Crystal; Symmetry; Theory; Result; experimental value
SnHfSi2O8; Immm, #71; PBEsol; "average ε∞ 4.208; directionally averaged long-wavelength refractive index 2.051"; -
Tl2SnCl6; Fm-3m; PBEsol; "average ε∞ 4.055; directionally averaged long-wavelength refractive index 2.014; signed birefringence (nε − nω) 0.000"; refractive index = 1.886 (powder, at 589 nm, grain immersion in white light)